DFT results

Bi2Si3O9 (P63/m) was studied in PBE0, where its calculated max. energy gap near E_F equals 5.819 eV and its calculated electronic gap between occupied and empty levels equals 5.819 eV. InAl2P3 (R3) was studied in DFT-HSE06, where its calculated max. energy gap near E_F equals 2.458 eV and its calculated electronic gap between occupied and empty levels equals 2.458 eV. Ga3B2P5 (R3m) was studied in DFT-PBEsol, where its calculated max. energy gap near E_F equals 0.411 eV and its calculated electronic gap between occupied and empty levels equals 0.411 eV. Cd substituting for W in BaWO4 (C2/c) (1 in 4) was studied in DFT-HSE06 (remark: doubtful), where its calculated max. energy gap near E_F equals 2.561 eV. Sb_Ge in Ag2FeGeSe4 (Pm, #6) (substituted fraction x = 1/4) was studied in DFT-HSE06, where its calculated max. energy gap near E_F equals 0.367 eV, its calculated electronic gap between occupied and empty levels equals 0.367 eV, its net spin magnetic moment per cell equals 1 μB and its largest local magnetic moment (spin contribution) equals 3.594 μB. C_N (next to 6 Sc) in ordered Sc0.75In0.25N (Pm-3m, #221) (C doping level: 6.25%) was studied in DFT-HSE06, where its calculated max. energy gap near E_F equals 1.366 eV and its calculated electronic gap between occupied and empty levels equals 0.000 eV. Va_Zn[0] in Mg2ZnO3 (P-3m1, #164) (supercell size: 24 atoms) was studied in r2SCAN0, where its calculated max. energy gap near E_F equals 4.957 eV, its calculated electronic gap between occupied and empty levels equals 0.000 eV, its net spin magnetic moment per cell equals 2 μB and its largest local magnetic moment (spin contribution) equals 0.260 μB. O_i[0] in LiAgPb2Cl6 (R3, #146) (supercell size: 40 atoms) was studied in DFT-HSE06, where its calculated max. energy gap near E_F equals 4.110 eV and its calculated electronic gap between occupied and empty levels equals 4.110 eV. Within WC, In_Al (site 1 of 3) in MgAl6HfN8 (C2/m, #12) (substituted fraction x = 1/12) is found to have a calculated max. energy gap near E_F of 1.504 eV and a calculated electronic gap between occupied and empty levels of 1.504 eV. Within PBE0, Ga2AlSb3 (Pmm2, #25) is found to have a calculated max. energy gap near E_F of 1.590 eV and a calculated electronic gap between occupied and empty levels of 1.590 eV. SnSi4 (Imm2) was studied in PBEsol0 (remark: doubtful), where its calculated max. energy gap near E_F equals 1.065 eV and its calculated electronic gap between occupied and empty levels equals 1.065 eV. Experimentally, undoped LaSF (P4/nmm) has a band gap of 2.71 eV (powder, diffuse reflectance). Br substituting for F in LaSF (P4/nmm) (25% Br) was studied in DD-r2SCANH, where its calculated max. energy gap near E_F equals 2.862 eV and its calculated electronic gap between occupied and empty levels equals 2.862 eV. Cd2Hg2SeTe3 (Pmm2) was studied in DFT-HSE06, where its calculated max. energy gap near E_F equals 0.627 eV and its calculated electronic gap between occupied and empty levels equals 0.627 eV. Within DD-r2SCANH, Tl_Hg in AgHg2BS4 (Pmn2_1, #31) (substituted fraction x = 1/8) (remark: doubtful: the moment doesn't fit the electron count, so bands are partly filled on this k-mesh) is found to have a calculated max. energy gap near E_F of 0.545 eV, a calculated electronic gap between occupied and empty levels of 0.000 eV, a net spin magnetic moment per cell of 0.750 μB and a largest local magnetic moment (spin contribution) of 0.155 μB. Hg_Te[0] in Cd2Hg2S3Te (Pm, #6) (supercell size: 32 atoms) was studied in r2SCAN0, where its calculated max. energy gap near E_F equals 1.832 eV and its calculated electronic gap between occupied and empty levels equals 1.832 eV. Va_Se[0] (next to 1 Hg and 3 Zn) in HgZn4Se2Te3 (Cm, #8) (supercell size: 30 atoms) was studied in DFT-HSE06 (remark: doubtful: the k-mesh, or the interpolation on it, may be too coarse), where its calculated max. energy gap near E_F equals 0.305 eV and its calculated electronic gap between occupied and empty levels equals 0.305 eV.